First-principles data

[SevenNet-0 (machine-learned potential)] CrRh₄ in I4/m, +1% uniaxial strain along [100], other dimensions held (remark: without LO-TO splitting): ω_max(Γ) = 193 cm-1
[HSE06] Hf₂IrCo₃ in R3̄m: density of states within about 0.2 eV of the Fermi energy = 0.364 states/eV per atom, spin polarisation of the electronic states near the Fermi level = -17.94 %, largest on-site spin moment = 2.001 Bohr magnetons
[WC] PtCu₃ in Pm3̄m: density of states within about 0.4 eV of the Fermi energy = 0.487 states/eV per atom
[r2SCAN+D3(BJ)] BaHfP₂O₈ in C2/m (remark: doubtful: it includes the strain energy of another functional's geometry): E_f = -3.1 eV atom⁻¹
[r2SCAN+SOC] Fr₂Tl₃InCl₆ in Amm2 (remark: doubtful: the cells may differ in a second way, such as a distortion that only some of them made, so their differences needn't come from the stated change): cell volume per atom = 38 Å3/atom
[LDA] Ag₂Ga₂SSe₃ in C2, +1.6% biaxial strain in the (001) plane (remark: without LO-TO splitting): ω_max(Γ) = 339 cm-1
[PET-OMat-S (machine-learned potential)] ceria (CeO2) in Fm-3m, -1.6% biaxial strain in the (001) plane: cell volume per atom = 13 Å3/atom; vs expt.: unstrained CeO2 (Fm-3m): volume 13.19 Å³/atom (295 K, diffraction)
[MS0] BaWO₃ in Pm3̄m: cell volume per atom = 13 Å3/atom
[MACE-MPA-0 (machine-learned potential)] K₃Ta₂BiO₉ in P3̄m1: cell volume per atom = 14 Å3/atom
[r2SCAN] InAl₃P₂SbAs in Amm2: cell volume per atom = 24 Å3/atom
[r2SCAN] Ba₂Pd₃P in Pmm2: electron-phonon coupling strength λ = 0.694, electron MFP at 300 K = 3.015 nm
[r2SCAN] BaSb₂Al₂O₇ in R32, -2.4% uniaxial strain along [11-20]: cell volume per atom = 17 Å3/atom